First-principles data

rhombohedral BeCd3STe3 (R3m) | TM | volume per atom: 28.7 Å^3/atom
tetragonal Bi2OPb4 (I4/mmm) | r2SCAN | volume per atom: 29.5 Å^3/atom
orthorhombic ErO4W (Cmmm) | PBEsol | volume per atom: 12.9 Å^3/atom
ZrTa2C (Cmmm), +2% biaxial strain in the (001) plane | LDA | volume per atom: 16.1 Å^3/atom
cubic CoCs2H6K (Fm-3m) | r2SCAN | volume per atom: 16.2 Å^3/atom
monoclinic AlGaInSb3 (Cm) | MACE-MPA-0 (machine-learned potential) | volume per atom: 31.8 Å^3/atom
tetragonal Al2IrRu3Ti2 (P4/mmm) | PET-OMAD-S (machine-learned potential) | volume per atom: 13.6 Å^3/atom
trigonal Ga5InN6 (P3m1) | r2SCAN | volume per atom: 12.0 Å^3/atom
tetragonal CdGaZr4 (I422) | HSE06 | volume per atom: 21.5 Å^3/atom
Mn6N (P-31m), -0.8% biaxial strain in the (0001) plane | SevenNet-l3i5 (machine-learned potential) | volume per atom: 10.4 Å^3/atom
RhAl3 (Cmcm) | r2SCAN | volume per atom: 14.4 Å^3/atom
cubic Te2Ti (Fd-3m) | CHGNet 0.3.0 (machine-learned potential) | volume per atom: 29.2 Å^3/atom; vs expt.: Te2Ti (P-3m1): volume = 26.76 Å³/atom (diffraction)
tetragonal AlInSi2 (P4/mmm) | PET-MAD-S 1.6 (machine-learned potential) | volume per atom: 18.4 Å^3/atom
tetragonal Cu2Ti (P4/nmm) | r2SCAN+rVV10 | volume per atom: 13.2 Å^3/atom
tetragonal F4La2O2Sr (I4/mmm) | r2SCAN | volume per atom: 14.9 Å^3/atom
trigonal AgCl6Cu (P312) | r2SCAN | volume per atom: 21.3 Å^3/atom
HfZrTa2N4 (Pmm2) | AM05 | volume per atom: 10.9 Å^3/atom
half-Heusler RhScTe, biaxial ε∥ = +2.25%, (001) plane | optB86b-vdW | volume per atom: 21.1 Å^3/atom
triclinic Cl4I2In2KY (P1) | PET-OMAD-S (machine-learned potential) | volume per atom: 35.4 Å^3/atom
orthorhombic CoHfZn (Cmcm), ε_[100] = +0.75%, uniaxial | HSE06 | volume per atom: 15.0 Å^3/atom
monoclinic Cs4GeS6Si (Cm), under 4 GPa pressure | r2SCAN | volume per atom: 29.0 Å^3/atom
Ba3Mg2Zn (P4/mmm) | HSE06 | volume per atom: 39.6 Å^3/atom
InAlP2 (R3m), +2% biaxial strain in the (11-20) plane | PET-OMat-S+D3(BJ) (machine-learned potential) | volume per atom: 23.4 Å^3/atom
tetragonal GeNiSr (P4/nmm) | MACE-MPA-0 (machine-learned potential) | volume per atom: 22.6 Å^3/atom; vs expt.: GeNiSr (Pnma): volume = 22.71 Å³/atom (293 K, diffraction)